First-principles data

1. TbOF (space group R-3m): HSE06 maximum local spin moment 5.887 Bohr magnetons
2. CoNi3GeSi3 (space group R3), +1.5% biaxial strain in the (0001) plane: HSE06 density of states N(E) averaged over approximately EF ± 0.2 eV 0.187 states/eV per atom, strain energy 4.938 meV atom⁻¹, average in-plane stress (tensile positive) 4.668 GPa
3. H5NCl2 (space group Imm2), +1.8% shear strain between [010] and [001]: DD-RSH-CAM theoretical energy gap 9.14 eV
4. LaYZn2Ga2 (space group P-3m1): LDA theoretical energy gap 0.00 eV
5. LiMnAsO (space group Pmma): r2SCAN reflectance R at λ = 589 nm 46.83 %, refractive index at a wavelength of 589 nm 3.321, 589 nm extinction coefficient 2.513, refractive index at a wavelength of 193 nm 1.351, 193 nm extinction coefficient 1.309
6. BeHgPbSe4 (space group I-4): PBEsol+D3(BJ) E_f -0.24 eV atom⁻¹
7. Pd3Co2In2 (space group C2/m), -1.5% biaxial strain in the (100) plane: r2SCAN net spin moment 0.56 μB per atom
8. γ-CsPbI3: r2SCAN atomic volume 46.6 A^3/atom [measured: volume = 44.39 Å³/atom (293 K, diffraction)]
9. MgPt4PdSb (space group P4/mmm): HSE12s density of states N(E) averaged over approximately EF ± 0.2 eV 0.252 states/eV per atom
10. InFeIr2 (space group Fm-3m): r2SCAN-L net spin moment 1.11 μB per atom
11. HfZr2N2 (space group Immm): HSE06 density of states N(E) averaged over approximately EF ± 0.2 eV 0.317 states/eV per atom, Voigt–Reuss–Hill shear modulus 124.0 GPa, VRH Young's modulus 309.7 GPa, Poisson's ratio (Voigt–Reuss–Hill average) 0.249, isotropic aggregate VP 6.407 km s⁻¹, isotropic aggregate VS 3.705 km s⁻¹
12. LaFeCuAl5 (space group Imm2), +6.75% shear strain between [001] and [010]: HSE06 density of states N(E) averaged over approximately EF ± 0.2 eV 0.345 states/eV per atom, strain energy 13.79 meV atom⁻¹, τ_shear 3.707 GPa
13. Mn2ZrCSi (space group Cmcm), spins ferromagnetic: PBEsol net spin moment 0.37 μB per atom
14. Sr3MnN3 (space group P6_3/m), no spin: vdW-DF-cx (remark: doubtful: it includes the strain energy of another functional's geometry) energy relative to the FM-initialized state 111.9 meV per Mn atom
15. Ta2Ag3 (space group I4/mmm): MACE-MPA-0 (machine-learned potential) (remark: without LO-TO splitting) ω_max(Γ) 151 1/cm
16. Hf3ZrC3N (space group Amm2): AM05 density of states N(E) averaged over approximately EF ± 0.2 eV 0.181 states/eV per atom
17. Cu2ZnSiTe4 (space group Fmm2): LDA (remark: doubtful: the gap is so narrow that the bands may be crossed or inverted) theoretical energy gap 0.14 eV [measured: Cu2ZnSiTe4 (tetragonal, I-42m): band gap = 1.47 eV]
18. O3-NaCoO2 (space group R-3m): PBEsol frequency of the lowest Γ-point optical mode (negative values denote imaginary frequencies) 197.8 1/cm
19. BaRu2Ga5 (space group Immm), +0.5% biaxial strain in the (001) plane: r2SCAN unit cell dimension a 4.315 Å, length of lattice vector b 7.153 Å, c 10.95 Å, density 6.758 g/cm3, nearest-neighbor distance averaged over all atoms 2.575 Å, shortest Ga–X distance (X in the first shell) 2.355 Å
20. In6GaAs7 (space group R3), on the lattice of In6GaP7: PBEsol Voigt–Reuss–Hill shear modulus 27.60 GPa, VRH Young's modulus 75.27 GPa, C11 135.9 GPa, C12 73.48 GPa, C13 66.46 GPa
21. Pd4Ag5 (space group Immm), on the lattice of Pd4Cu5: r2SCAN density of states N(E) averaged over approximately EF ± 0.2 eV 0.289 states/eV per atom
22. LaFI2 (space group P6_3/mmc): HSE06+D3 unit cell dimension a 4.285 Å, c 16.06 Å, density 5.355 g/cm3, nearest-neighbor distance averaged over all atoms 2.897 Å
23. VMo3SSe7 (space group Pm): optB88-vdW (remark: doubtful: it includes the strain energy of another functional's geometry) E_f -0.74 eV atom⁻¹
24. TaNb3Pt8 (space group Immm): r2SCAN density of states N(E) averaged over approximately EF ± 0.4 eV 0.407 states/eV per atom